| Crystal | Symmetry | Case | Functional | Result | lab value |
|---|---|---|---|---|---|
| Sr2(VO)3(SeO3)5 | Pnma | - | GGA-PBE | spin moment per V atom 0.66 Bohr magnetons | - |
| ZrSeS | P3m1 | - | GGA-PBE | a 3.741 Å; unit cell dimension c 6.880 Å | - |
| Bi12SiO20 | I23 | - | r²SCAN | aggregate shear modulus 31.1 GPa; isotropic Young's modulus 80.2 GPa; Poisson's ratio of a randomly oriented polycrystal 0.290; single-crystal elastic constant C11 129 GPa; single-crystal elastic constant C12 30.6 GPa; single-crystal elastic constant C13 30.6 GPa | shear modulus = 33 GPa, Young's modulus = 84 GPa, Poisson's ratio = 0.28, C11 = 128 GPa (295 K), C12 = 30.2 GPa |
| half-Heusler yttrium platinum antimonide | - | on the r2SCAN structure | B3LYP | calculated smallest direct gap 0.98 eV | band gap = 0.16 eV (high-temperature resistivity) |